DFT results

nickel indium antimonide (Ni$_4$In$_7$Sb) (#160) by PBE => atomic volume 20.3 Å³/atom
ZrGe$_2$O$_6$ (#21) by PBEsol => formation enthalpy -2.13 eV atom⁻¹
Zr2GeSiO8 (Cmm2) by rigid-ion Morse (force field) => atomic volume 10.8 Å³/atom
titanium tantalum germanide (TiTaGe$_2$) (#25) by PBE (remark: doubtful: it includes the strain energy of another functional's geometry) => formation enthalpy -0.28 eV atom⁻¹
Ni$_8$Ge$_3$Si$_5$ (#6), biaxial ε$_∥$ = -1.5%, (001) plane by LDA => electronic density of states near the Fermi level (within about 0.4 eV) 0.296 states/eV per atom
titanium iridium oxide (TiIrO$_3$) (#146) by LAK => magnetic moment 0.00 μB/atom
magnesium mercury zinc oxide (Mg$_2$HgZnO$_4$) (#107) by PBE => crystallographic density D$_x$ 6.656 g/cc, mean nearest-neighbour (NN) spacing 2.071 Å, lattice constant a 4.226 Å, c lattice constant 21.16 Å
lanthanum lutetium aluminum oxide (LaLuAl$_2$O$_6$) (#123) by PBE => atomic volume 10.5 Å³/atom
SnSi5 (Cmc21) by GFN1-xTB (tight binding) => atomic volume 24.8 Å³/atom
TaSTe (#187) by r2SCAN+D3(BJ) => formation enthalpy -0.76 eV atom⁻¹
titanium iron oxide (TiFeO$_3$) (#160) by SevenNet-0 (machine-learned potential) => atomic volume 15.8 Å³/atom [observed: TiFeO3 (R-3): volume 10.53 Å³/atom (diffraction)]
BiSbO$_2$Te$_2$ (#65), at a pressure of 4.5 GPa by PBE => electronic density of states near the Fermi level (within about 0.2 eV) 0.331 states/eV per atom
SnGeSi$_4$ (#44), biaxially strained by -2.25% in the (001) plane, cell otherwise fixed by LDA => E$_{strain}$ 13.98 meV/atom, direction-averaged in-plane stress σ$_{ip}$ (positive for tension) -4.695 GPa
Ni-Cu-Sn compound NiCu$_8$Sn$_3$ (#119) by r2SCAN => electronic density of states near the Fermi level (within about 0.4 eV) 0.246 states/eV per atom
WTaS$_2$Se$_2$ (#156) by optB88-vdW => computed energy gap 0.00 eV
cadmium zinc telluride (CdZnTe$_2$) (#156) by PBEsol => atomic volume 31.0 Å³/atom
GeSiO4 (P63), at 6 GPa by PBE => electron effective mass m* 0.53 m_e
lanthanum ruthenium iron silicide (La$_2$Ru$_3$Fe$_3$Si$_4$) (#10), [010] axis strained uniaxially by -0.5% by PBEsol => electronic density of states near the Fermi level (within about 0.4 eV) 0.850 states/eV per atom, electron spin polarization in an energy window around E$_F$ -41.84 %, largest local magnetic moment (spin contribution) 1.369 Bohr magnetons, uniaxial stress (+ tensile, − compressive) -0.854 GPa
gamma-copper monobromide (#216), biaxial ε$_∥$ = +1%, (111) plane by PBE (remark: doubtful) => strain component in the direction normal to (111) -0.971 %
magnesium manganese sulfide (MgMnS$_2$) (#12), +2.25% shear, axes [001] and [010] by HSE06 => largest local magnetic moment (spin contribution) 4.436 Bohr magnetons
Si$_3$Ge$_3$N$_8$ (#6), biaxial ε$_∥$ = +1%, (001) plane by PBE => electron effective mass m* 0.36 m_e
ZrSi$_3$O$_8$ (#10) by LDA (remark: doubtful) => static dielectric constant ε$_0$ 17.5
La-Sc-Ta compound La$_2$ScTa (#25) by LDA => crystallographic density D$_x$ 8.570 g/cc, mean nearest-neighbour (NN) spacing 3.113 Å, lattice constant a 3.141 Å, unit cell dimension b 5.421 Å, c lattice constant 5.732 Å, average Ta-site bond length (12 nearest neighbors) 3.238 Å
2H-tungsten(IV) telluride by optB88-vdW => atomic volume 26.9 Å³/atom